DFT results

- Sr4Zn (space group I4/mmm), (001) surface: DFT (r2SCAN) vacuum work function 2.9 eV
- TiV₂GaC₂ (space group #194): DFT (r2SCAN) atomic volume 11 Å³/atom
- CaSc₂O₄ (space group #62): r2SCAN+rVV10 E_f -3.8 eV atom⁻¹
- CrNb3S6 (space group P6322): DFT (r2SCAN) maximum atomic magnetic moment μ_max 2.84 μB, spontaneous magnetization 0.20 T, magnitude of the spin polarisation of the Fermi-level density of states 88 %, energy gain of the FM state over the most stable alternative spin configuration 17 meV per magnetic atom; vs measured: saturation moment per atom = 0.27 μB (magnetometry)
- Cu2WSe4 (space group I-42m): an optimally tuned hybrid with spin-orbit coupling calculated band gap Eg 2.1 eV
- pyrite-type GeO₂: r2SCAN+rVV10 theoretical density 6.76 g/cm^3, E_compound − E_competing phases 224 meV/atom, cohesive energy 4.93 eV atom⁻¹; vs measured: GeO2 (amorphous): density = 3600 kg/m³; GeO2 (tetragonal, P42/mnm): cohesive energy = 4.9919 eV per atom (0 K)
- Ti₂Ge (space group #194): r2SCAN+rVV10, Reuss's bound at 300 K BR (300 K, r2SCAN) 134.7 GPa
- AgSn₂As₃ (space group #9): r2SCAN+rVV10 spectral width of the hyperbolic region 0.00 eV, C* 5, CIE 1976 lightness (L*) 67, CIE a* 2, CIE b* -4, total solar absorptance of a smooth, flat surface 58 %
- rutile SnO₂ (space group #136): TASK calculated band gap Eg 2.7 eV; vs measured: band gap = 3.7 eV (rutile, 0 K)
- Sc2OSe2 (space group Pnma): hybrid DFT (HSE06) atomic volume 20 Å³/atom
- Th2Se3 (space group Pnma): DFT (r2SCAN) theoretical density 8.79 g/cm^3, E_compound − E_competing phases -12 meV/atom, cohesive energy 5.85 eV atom⁻¹, D(EF) 0.47 per eV per atom
- orthorhombic CaHfO₃ (space group #62), carriers: electrons, per-atom: 0.05: DFT (r2SCAN) Tc at 0.05 e/atom electron doping (r2SCAN) 3.7 K, r2SCAN superconducting transition temperature from anisotropic theory with 0.05 added electrons per atom 4.1 K, r2SCAN electron-phonon coupling constant λ at a doping of 0.05 electrons per atom 0.55, α²F-weighted log-average phonon energy from r2SCAN with 0.05 excess electrons per atom 21.4 meV
- Ge3TeSe2 (space group P3m1): Boltzmann equation in r2SCAN+rVV10 off-diagonal share of the lattice thermal conductivity at 300 K from r2SCAN Boltzmann transport 10.13 %, lattice thermal conductivity anisotropy ratio κ_max/κ_min at 300 K (BTE, r2SCAN) 2.07, κ_lat along the lowest-conductivity axis (T = 300 K, r2SCAN+rVV10) 1.23 W/mK, mean fractional phonon linewidth ⟨Γ/ω⟩ at T = 300 K from vdW-corrected r²SCAN 3.0 %, r2SCAN BTE lattice thermal conductivity at 300 K, averaged over x, y and z 2.11 W/mK
- Ti5ON4 (space group I4/m): DFT (r2SCAN) G-modulus 179 GPa, Young's modulus 442 GPa
- CaLa₂CoO₆ (space group #148): r2SCAN+U (remark: the magnetic order is undecided) net magnetic moment μ 0.1 μ_B/atom
- HfZr₄C₄ (space group #2): DFT (r2SCAN) atomic volume 14 Å³/atom
- AcVO₄ (space group #141): hybrid DFT (HSE06) calculated band gap Eg 4.7 eV
- La3AuO (space group Pnma): Boltzmann equation in the hybrid HSE06 (remark: without scattering by electrons; metallic, and in good metals electrons carry most of the heat; the lattice part leaves out scattering by electrons, so may be too high) HSE06 Boltzmann-transport lattice thermal conductivity anisotropy (highest/lowest direction) at 300 K 1.08, lowest principal lattice thermal conductivity (LTC) at 300 K from an HSE06 phonon BTE calculation 1.50 W/mK, Tr(κph)/3 at 300 K at the HSE06 level 1.57 W/mK
- Y₂BiSe (space group #166): G0W0 from r2SCAN G0W0 electron lifetime at 2 eV 5.0 fs, electron IMFP at 2 eV (G0W0) 2.5 nm, electron IMFP at 5 eV (G0W0) 1.0 nm, G0W0 hole lifetime at 2 eV 12.3 fs, G0W0 hole inelastic mean free path at 2 eV 5.8 nm
- Nb₃SiC (space group #63): DFT (PBEsol) ρ(300 K) for 8 nm × 8 nm wire 29.4 μΩ cm
- ZnBe₂Te₃ (space group #44), temperature: 600, bands: hse06, carriers: holes, doping: 19: phonons at Γ and the response to a field (r2SCAN+rVV10) relative permittivity εr (static, AMSET input) 9.0, effective polar optical phonon energy 36 meV
- Y₃InSe₆ (space group #146): DFT (r2SCAN) bulk modulus B0 63 GPa
- HfMoZn₄(331) (space group #216): DFT (r2SCAN) γ_surf 2.0 J m⁻²
- TbScAgGa₃(112̄0) (space group #156): DFT (r2SCAN) vacuum work function 4.1 eV